Computed values

hexagonal PbPt
functional: r²SCAN+D3
energy of formation: -0.29 eV/atom
experiment: formation enthalpy = -69.39 kJ/mol (high-temperature direct synthesis calorimetry)

fluorite-type Ga₂Au
functional: vdW-DF2
energy of formation: -0.23 eV/atom

iron trigallide (P4₂/mnm, No. 136)
functional: vdW-DF2
lattice constant a: 6.458 Å
lattice constant c: 6.857 Å
experiment: a = 6.262, c = 6.556 Å

franklinite (zinc ferrite), on the r2SCAN+U structure
functional: B3LYP
theoretical least direct gap: 2.77 eV
experiment: smallest direct gap = 2.3 eV (spinel, optical)